First-principles data

DFT (PBEsol) predicts that BCK in P6_3/mmc has an E_form of 0.2 eV/atom.

DFT (r2SCAN) predicts that V2GaC in P63/mmc has a minimum optical phonon frequency ω_min at the Γ point (imaginary modes negative) of 99.46 cm^-1.

DFT (PBEsol) predicts that FeGe3La in I4mm ((001) biaxial strain, ε = -0.75%) has a minimum optical phonon frequency ω_min at the Γ point (imaginary modes negative) of 107.3 cm^-1.

Experimentally, unstrained ZnS (β, F-43m) has a band gap of 3.54 eV (300 K). evGW0@r2SCAN predicts that zinc-blende ZnS in F-43m (-1% biaxial strain in the (110) plane) has a calculated bandgap of 3.8 eV.

hybrid DFT (HSE06) gives Pt3Ni2Au in P4/mmm (at 5 GPa) (remark: doubtful) a cell volume per atom of 14 Å³/atom.

hybrid DFT (HSE06) gives FeIr2Ni in I-4m2 an E_form of -0.1 eV/atom.

DFT (r2SCAN) gives dicopper tin trisulfide (Cu2SnS3) in Imm2 ((001) in-plane biaxial strain of +2%, no out-of-plane cell relaxation) a DOS within ~0.2 eV of EF of 0.057 states/eV per atom, an elastic strain energy of 7.708 meV atom⁻¹ and a mean in-plane stress σ∥ (positive = tensile) of 2.945 GPa.

DFT (r2SCAN) gives As3B7P2Sb2 in R3m (remark: doubtful) a lattice thermal conductivity in the c direction at 300 K of 47.15 W m-1 K-1.

MS1 gives BaCaLi2P2 in P-3m1 a calculated bandgap of 1.2 eV.

DFT (PBEsol) predicts that Ga2Al3P3As2 in R3m has a calculated bandgap of 1.1 eV.

SCAN+rVV10 predicts that Sr6S5Se in C2/m has a cell volume per atom of 28 Å³/atom.

WC predicts that Sb3S2 in R-3m has a minimum optical phonon frequency ω_min at the Γ point (imaginary modes negative) of 48.24 cm^-1.

Experimentally, MgO (Fm-3m) has a volume of 9.34 Å³/atom (296 K, diffraction). r2SCAN+D4 gives magnesium monoxide (MgO) in R3m a cell volume per atom of 12 Å³/atom.

DFT (PBEsol) gives CaO8Zn7 in P3m1 (remark: without LO-TO splitting) a maximum zone-center phonon frequency (no LO-TO splitting) of 543 cm^-1.

DFT (PBEsol) predicts that BrCl3GeNa2 in Amm2 has a bulk modulus K of 17 GPa.

DFT (PBEsol) predicts that YScIn2N4 in C2/m (+2.4% biaxial strain in the (001) plane) has a minimum optical phonon frequency ω_min at the Γ point (imaginary modes negative) of 94.12 cm^-1, an average high-frequency dielectric constant of 9.251 and a zero-frequency electronic refractive index (directional average) of 3.042.